DFT results

At the DFT-PBEsol level, GaAl6As5Bi2 in R3m shows a shear modulus (Hill average) of 30.08 GPa, a Young's modulus (Hill average) of 77.23 GPa, an elastic constant C11 of 102.6 GPa, an elastic constant C12 of 41.05 GPa, an elastic constant C13 of 32.52 GPa and an elastic constant C33 of 118.0 GPa.
According to r2SCAN+D3(BJ), Ga5AlP4As2 in P3m1 (+1% uniaxial strain along [11-20]) has a theoretical band gap of 0.74 eV.
According to HSE06+D3, BSCl in P2₁/m has a theoretical band gap of 3.36 eV.
At the r2SCAN+rVV10 level, TiIr in Cmcm shows a volume of 14.7 Å³/atom. Experimentally, TiIr (P4/mmm) has a volume of 14.74 Å³/atom (diffraction).
According to DFT-PBEsol, SrZnOTe in P6₃mc ((10-10) plane strained biaxially by -0.75%) has a lowest optical phonon at the zone centre (negative if imaginary) of 42.76 cm⁻¹, a mean electronic relative permittivity of 6.215 and a long-wavelength refractive index (mean over directions) of 2.493.
At the hybrid DFT (HSE06) level, Co₂NiAl in P4/mmm (at 3 GPa) (remark: without LO-TO splitting) shows a highest zone-center phonon of 347 cm-1.
According to DFT (r2SCAN), InNbO4 in F-43m (remark: without LO-TO splitting) has a highest zone-center phonon of 988 cm-1. Experimentally, InNbO4 (P2/c) has a highest zone-centre phonon of 817 cm⁻¹ (powder, Raman spectroscopy).
According to SOGGA11, TiPd₂ in I4/mmm (-1% strain applied along the [001] axis) has a density of states within about 0.2 eV of the Fermi level of 0.748 states/eV per atom, a mean Fermi velocity of 3.031 10⁵ m/s, an energy relative to the unstrained cell of 0.673 meV/atom and a uniaxial stress, positive in tension of -1.175 GPa.
According to hybrid DFT (HSE06), iridium monoboride (IrB) in P-6m2 has a density of states within about 0.2 eV of the Fermi level of 0.286 states/eV per atom, a mean Fermi velocity of 5.659 10⁵ m/s and an energy relative to the P4/nmm structure of 13.93 meV/atom.
At the DFT-PBEsol level, Ta₄Re in R-3m shows a lowest optical phonon at the zone centre (negative if imaginary) of 139.2 cm⁻¹.
According to hybrid DFT (HSE06), AuAsO₂ in P2₁/m ((001) plane strained biaxially by -0.8%) has a theoretical smallest direct gap of 2.762 eV.
According to DFT (LDA), MnPtAg in I4mm has a magnetic moment of 1.28 μB/atom.
At the DFT-PBEsol level, Sn3SSe2 in C2/c shows a density of 5.950 g/cm³, a mean distance to the nearest neighbour of 2.901 Å, a lattice constant a of 7.191 Å, a lattice constant b of 12.49 Å, a lattice constant c of 7.204 Å and a β of the conventional cell of 109.6 °.
At the BLYP level, AlBN₂ in P3m1 (under +2.25% shear between [11-20] and [1-100]) shows an energy relative to the unstrained cell of 1.347 meV/atom and a shear stress of 2.232 GPa.
According to hybrid DFT (HSE06), Cs2PdH6 in Fm-3m has a theoretical band gap of 4.38 eV.
According to DFT (r2SCAN), Ti3Ga5 in Pmmm has a density of states within about 0.2 eV of the Fermi level of 0.464 states/eV per atom.